Computed values

| crystal | space group | experiment | functional | volume [Å³/atom] |
|---|---|---|---|---|
| LiTiB4 | No. 191 | - | DFT (r2SCAN) | 8.9 |
| ZrMn6Ga6 | No. 38 | - | DFT (r2SCAN) | 15.3 |
| Y3ScO4Br4 | No. 38 | - | vdW-DF3-opt2 | 19.5 |
| NH2Se3Br2 | P-1 | - | r²SCAN+D4 | 23.1 |
| BaPa2O6 | No. 164 | - | r²SCANh | 14.8 |
| rubidium hexafluorotantalate (RbTaF6) | No. 132 | - | DFT (r2SCAN) | 18.5 |
| Be3B11C2 | Cm | - | DFT (r2SCAN) | 7.2 |
| KAuTe | No. 63 | KAuTe (P63/mmc): volume = 30.36 Å³/atom (diffraction) | DFT (PBE) | 38.0 |
| CsFeMoBr6 | C2 | - | r²SCAN+U | 32.9 |
| TaV2B6 | No. 191 | - | DFT (r2SCAN) | 8.2 |
| bismuth oxyfluoride (BiOF) | No. 62 | BiOF (P4/nmm): volume = 14.66 Å³/atom (diffraction) | DFT (r2SCAN) | 14.6 |
| VCoOsZn | No. 129 | - | DFT (r2SCAN) | 12.6 |
| Li2FeTeO6 | No. 1 | - | r²SCAN+U | 10.3 |
| K3AgI4 | No. 114 | - | r²SCAN+rVV10 | 36.7 |
| TaV2PN | Cmcm | - | DFT (r2SCAN) | 11.9 |
| KLaHf2S6 | No. 162 | - | DFT (r2SCAN) | 30.3 |
| WRe2Al | No. 225 | - | DFT (r2SCAN) | 14.8 |
| NaTl2CeF6 | Fm-3m | - | r²SCAN+U | 18.3 |
| RbNiCl3 | P63/mmc | volume = 24.74 Å³/atom (diffraction) | r²SCAN+U | 25.1 |
| RbGdPdO3 | No. 12 | - | DFT (r2SCAN) | 15.9 |
| PbFCl-type barium fluoroiodide | - | volume = 28.74 Å³/atom (diffraction) | r²SCAN+rVV10 | 28.5 |
| Ti3As | No. 223 | - | DFT (PBE) | 15.8 |
| cobalt metaborate (CoB2O4) | No. 7 | - | r²SCAN+U | 8.5 |
| Hf3Zr2Ge3 | No. 63 | - | DFT (r2SCAN) | 19.3 |